First-principles data

* Cr23C6-type Co23B6: r²SCAN+rVV10//rev-vdW-DF2 (remark: a lower electronic state may exist; only collinear orders in a small cell were searched) net moment m per formula unit 34.28 μB, largest site-resolved magnetic moment 2.12 μB
* Zn11Co2 in I-43m: r²SCAN+rVV10//rev-vdW-DF2 (remark: only collinear orders in a small cell were searched) net moment m per formula unit 1.38 μB, largest site-resolved magnetic moment 0.84 μB
* W17O47 in P2/m: r²SCAN+rVV10//rev-vdW-DF2 (remark: open d shells are described poorly without a U; only collinear orders in a small cell were searched) net moment m per formula unit 1.85 μB, largest site-resolved magnetic moment 0.41 μB
* CdI2-type cobalt dioxide: r²SCAN+rVV10//rev-vdW-DF2 (remark: has imaginary modes; open d shells are described poorly without a U; only collinear orders in a small cell were searched) net moment m per formula unit 0.00 μB, largest site-resolved magnetic moment 0.94 μB
* titanium difluoride in Fm-3m: r²SCAN+rVV10//rev-vdW-DF2 (remark: open d shells are described poorly without a U; only collinear orders in a small cell were searched) net moment m per formula unit 2 μB, largest site-resolved magnetic moment 1.82 μB
* cementite-type tricobalt carbide: optB88-vdW//rev-vdW-DF2 (remark: only collinear orders in a small cell were searched) net moment m per formula unit 2.93 μB, largest site-resolved magnetic moment 1.03 μB
* oxyvanite (trivanadium pentoxide): rev-vdW-DF2 (remark: open d shells are described poorly without a U; only collinear orders in a small cell were searched) net moment m per formula unit 5 μB, largest site-resolved magnetic moment 1.67 μB; vs lab value: V3O5 (P2/c): ordered moment = 0.67 μB (for V, 1.5 K, neutron powder diffraction)
* tungsten pentachloride in C2/m: optB88-vdW//rev-vdW-DF2 (remark: open d shells are described poorly without a U; only collinear orders in a small cell were searched) net moment m per formula unit 0.66 μB, largest site-resolved magnetic moment 0.69 μB
* Al3Zr5 in I4/mcm: optB88-vdW//rev-vdW-DF2 (remark: only collinear orders in a small cell were searched) net moment m per formula unit 1.04 μB, largest site-resolved magnetic moment 0.21 μB
* hcp cobalt: r²SCAN+rVV10//rev-vdW-DF2 (remark: only collinear orders in a small cell were searched) net moment m per formula unit 1.76 μB, largest site-resolved magnetic moment 1.76 μB; vs lab value: ordered moment = 1.72 μB (for Co, 0 K, neutron diffraction)
* monoclinic copper(II) fluoride: optB88-vdW//rev-vdW-DF2 (remark: open d shells are described poorly without a U; only collinear orders in a small cell were searched) net moment m per formula unit 0.00 μB, largest site-resolved magnetic moment 0.62 μB; vs lab value: ordered moment = 0.75 μB (monoclinic distorted rutile, for Cu, neutron powder diffraction)
* tolbachite (CuCl2) in C2/m: RPBE//rev-vdW-DF2 (remark: open d shells are described poorly without a U; only collinear orders in a small cell were searched) net moment m per formula unit 1 μB, largest site-resolved magnetic moment 0.53 μB; vs lab value: ordered moment = 0.5 μB (for Cu, at 2 K, by neutron diffraction, on a powder)
* cobalt iodide in C2/m: rev-vdW-DF2 (remark: open d shells are described poorly without a U; only collinear orders in a small cell were searched) net moment m per formula unit 0.45 μB, largest site-resolved magnetic moment 1.58 μB
* rhombohedral VI3 in R-3: r²SCAN+rVV10//rev-vdW-DF2 (remark: open d shells are described poorly without a U; only collinear orders in a small cell were searched) net moment m per formula unit 2 μB, largest site-resolved magnetic moment 2.03 μB
* rutile vanadium dioxide in P4_2/mnm: r²SCAN+rVV10//rev-vdW-DF2 (remark: has imaginary modes; open d shells are described poorly without a U; only collinear orders in a small cell were searched) net moment m per formula unit 1 μB, largest site-resolved magnetic moment 1.07 μB
* hafnium trichloride in P6_3/mcm: RPBE//rev-vdW-DF2 (remark: has imaginary modes; open d shells are described poorly without a U; only collinear orders in a small cell were searched) net moment m per formula unit 0.13 μB, largest site-resolved magnetic moment 0.09 μB
* triniobium octachloride in P-3m1: RPBE//rev-vdW-DF2 (remark: open d shells are described poorly without a U; only collinear orders in a small cell were searched) net moment m per formula unit 0.00 μB, largest site-resolved magnetic moment 0.24 μB
* nickel(II) oxide in R-3m: r²SCAN+rVV10//rev-vdW-DF2 (remark: open d shells are described poorly without a U; only collinear orders in a small cell were searched) net moment m per formula unit 0.00 μB, largest site-resolved magnetic moment 1.56 μB; vs lab value: ordered moment = 1.8 μB (NaCl type, rhombohedrally distorted, for Ni)
* VZn3 in Pm-3m: r²SCAN+rVV10//rev-vdW-DF2 (remark: only collinear orders in a small cell were searched) net moment m per formula unit 1.13 μB, largest site-resolved magnetic moment 1.19 μB
* Hf7P4 in C2/m: r²SCAN+rVV10//rev-vdW-DF2 (remark: only collinear orders in a small cell were searched) net moment m per formula unit 0.43 μB, largest site-resolved magnetic moment 0.10 μB
* MoOBr3 in P21/c: rev-vdW-DF2 (remark: open d shells are described poorly without a U; only collinear orders in a small cell were searched) net moment m per formula unit 0.00 μB, largest site-resolved magnetic moment 0.72 μB
* WOF3 in P2_12_12_1: RPBE//rev-vdW-DF2 (remark: open d shells are described poorly without a U; only collinear orders in a small cell were searched) net moment m per formula unit 1 μB, largest site-resolved magnetic moment 0.83 μB
* Ni in Fm-3m: rev-vdW-DF2 (remark: only collinear orders in a small cell were searched) net moment m per formula unit 0.62 μB, largest site-resolved magnetic moment 0.62 μB; vs lab value: ordered moment = 0.6 μB (fcc, for Ni, 0 K, neutron diffraction)
* CdCl2-type nickel(II) chloride in R-3m: rev-vdW-DF2 (remark: open d shells are described poorly without a U; only collinear orders in a small cell were searched) net moment m per formula unit 0.00 μB, largest site-resolved magnetic moment 1.45 μB; vs lab value: ordered moment = 2.11 μB (CdCl2 type, for Ni)